Simulation summary

trigonal Sr2CaS3 [P-3m1, #164] | r2SCAN+rVV10 shifted to the HSE06 gap | refractive index in the long-wavelength limit 2.09 | high-frequency dielectric constant ε∞ 4.38 | index of refraction n for 589 nm light 2.17 | Δn (long-wavelength limit) 0.001 | optical birefringence at 589 nm 0.002 | reciprocal dispersive power 19
triclinic C12H14O2S [P-1, #2] | r2SCAN+rVV10 shifted to the HSE06 gap | refractive index in the long-wavelength limit 1.78 | high-frequency dielectric constant ε∞ 3.18 | index of refraction n for 589 nm light 1.83 | Δn (long-wavelength limit) 0.295 | optical birefringence at 589 nm 0.346 | reciprocal dispersive power 23
rhombohedral RbUTeSe [R3m, #160] | r2SCAN+rVV10 shifted to the HSE06 gap | refractive index in the long-wavelength limit 2.72 | high-frequency dielectric constant ε∞ 7.41 | index of refraction n for 589 nm light 1.92 | Δn (long-wavelength limit) 0.603 | optical birefringence at 589 nm 0.435 | lowest photon energy with direct absorption coefficient α_dir ≥ 1 μm⁻¹ 1.08 eV
cubic K2LiInF6 [Fm-3m, #225] | r2SCAN shifted to the HSE06 gap | refractive index in the long-wavelength limit 1.45 | high-frequency dielectric constant ε∞ 2.10 | index of refraction n for 589 nm light 1.45 | reciprocal dispersive power 96 | lowest photon energy with direct absorption coefficient α_dir ≥ 1 μm⁻¹ 8.21 eV | computed absorption edge offset above Eg 0.34 eV
trigonal CsPbErCl6 [P312, #149] | r2SCAN+rVV10 shifted to the HSE06 gap | refractive index in the long-wavelength limit 1.72 | high-frequency dielectric constant ε∞ 2.94 | index of refraction n for 589 nm light 1.75 | Δn (long-wavelength limit) 0.036 | optical birefringence at 589 nm 0.042 | reciprocal dispersive power 30
Ba3Ge6O12N2 [P-3] | r2SCAN shifted to the HSE06 gap | refractive index in the long-wavelength limit 1.79 | high-frequency dielectric constant ε∞ 3.21 | index of refraction n for 589 nm light 1.82 | Δn (long-wavelength limit) 0.040 | optical birefringence at 589 nm 0.042 | reciprocal dispersive power 47
trigonal Rb3CaV2F9 [P-3m1, #164] | r2SCAN+U shifted to the HSE06 gap | refractive index in the long-wavelength limit 1.51 | high-frequency dielectric constant ε∞ 2.28 | index of refraction n for 589 nm light 1.52 | Δn (long-wavelength limit) 0.001 | optical birefringence at 589 nm 0.001 | reciprocal dispersive power 75
monoclinic RbKAuP [P2_1/m, #11] | r2SCAN+rVV10 shifted to the HSE06 gap | refractive index in the long-wavelength limit 2.57 | high-frequency dielectric constant ε∞ 6.61 | index of refraction n for 589 nm light 3.12 | Δn (long-wavelength limit) 0.577 | optical birefringence at 589 nm 1.027 | lowest photon energy with direct absorption coefficient α_dir ≥ 1 μm⁻¹ 1.94 eV
triclinic tristrontium tetraphosphate [P-1, #2] | r2SCAN shifted to the HSE06 gap | refractive index in the long-wavelength limit 1.62 | high-frequency dielectric constant ε∞ 2.61 | index of refraction n for 589 nm light 1.63 | Δn (long-wavelength limit) 0.009 | optical birefringence at 589 nm 0.009 | reciprocal dispersive power 81
monoclinic InGa2N3 [Cc, #9] | r2SCAN shifted to the HSE06 gap | refractive index in the long-wavelength limit 2.38 | high-frequency dielectric constant ε∞ 5.68 | index of refraction n for 589 nm light 2.65 | Δn (long-wavelength limit) 0.017 | optical birefringence at 589 nm 0.031 | lowest photon energy with direct absorption coefficient α_dir ≥ 1 μm⁻¹ 1.95 eV [measured: InGa2N3 (alloy, P63mc): electronic permittivity 5.48 (film, NIR-UV spectroscopic ellipsometry)]
orthorhombic Na3BeAlSi2O8 [P2_12_12, #18] | r2SCAN shifted to the HSE06 gap | refractive index in the long-wavelength limit 1.53 | high-frequency dielectric constant ε∞ 2.33 | index of refraction n for 589 nm light 1.54 | Δn (long-wavelength limit) 0.002 | optical birefringence at 589 nm 0.003 | reciprocal dispersive power 74
trigonal Y2H2BrCl3 [P3m1, #156] | r2SCAN+rVV10 shifted to the HSE06 gap | refractive index in the long-wavelength limit 1.98 | high-frequency dielectric constant ε∞ 3.93 | index of refraction n for 589 nm light 2.03 | Δn (long-wavelength limit) 0.102 | optical birefringence at 589 nm 0.116 | reciprocal dispersive power 29
monoclinic K2CeCu2S4 [C2/m, #12] | r2SCAN shifted to the HSE06 gap | refractive index in the long-wavelength limit 2.51 | high-frequency dielectric constant ε∞ 6.29 | index of refraction n for 589 nm light 3.05 | Δn (long-wavelength limit) 0.564 | optical birefringence at 589 nm 1.347 | lowest photon energy with direct absorption coefficient α_dir ≥ 1 μm⁻¹ 1.50 eV
orthorhombic Cs5I4Cl [Immm, #71] | r2SCAN+rVV10 shifted to the HSE06 gap | refractive index in the long-wavelength limit 1.68 | high-frequency dielectric constant ε∞ 2.83 | index of refraction n for 589 nm light 1.72 | Δn (long-wavelength limit) 0.005 | optical birefringence at 589 nm 0.005 | reciprocal dispersive power 29
K2Na2Sb2F10·3H2O [Cmcm] | r2SCAN shifted to the HSE06 gap | refractive index in the long-wavelength limit 1.52 | high-frequency dielectric constant ε∞ 2.31 | index of refraction n for 589 nm light 1.54 | Δn (long-wavelength limit) 0.035 | optical birefringence at 589 nm 0.036 | reciprocal dispersive power 45
tetragonal Ag2CdGeTe4 [I-4, #82] | r2SCAN+rVV10 shifted to the HSE06 gap | refractive index in the long-wavelength limit 3.23 | high-frequency dielectric constant ε∞ 10.4 | index of refraction n for 589 nm light 2.75 | Δn (long-wavelength limit) 0.032 | optical birefringence at 589 nm 0.114 | lowest photon energy with direct absorption coefficient α_dir ≥ 1 μm⁻¹ 0.89 eV